Simulation summary

DFT-PBE predicts that rhombohedral MgSiN2 (space group R3m, rhombohedral) (-3% biaxial strain in the (0001) plane) has a unit-cell edge length a of 3.005 Å, a lattice parameter c of 16.14 Å, a mass per unit volume of 3.173 g cm⁻³, a ⟨d_NN⟩ of 1.772 Å, a shortest bond length from Si to its first coordination sphere of 1.637 Å and a maximum first-shell Si–neighbour separation r_max of 1.637 Å. Measurements on unstrained MgSiN2 (Pna21) find a density of 3.12 g/cm³ (X-ray density, X-ray powder diffraction).
DFT-r2SCAN predicts that tetragonal LuBa2Cu3O6 (space group P4/mmm, tetragonal) (+1% biaxial strain in the (110) plane) has a unit-cell edge length a of 3.832 Å, a lattice parameter c of 12.05 Å, a mass per unit volume of 6.910 g cm⁻³, a ⟨d_NN⟩ of 2.067 Å, a shortest bond length from Cu to its first coordination sphere of 1.799 Å and a maximum first-shell Cu–neighbour separation r_max of 1.922 Å. Experiment gives unstrained LuBa2Cu3O6 (P4/mmm) a = 3.84, c = 11.841 Å (diffraction).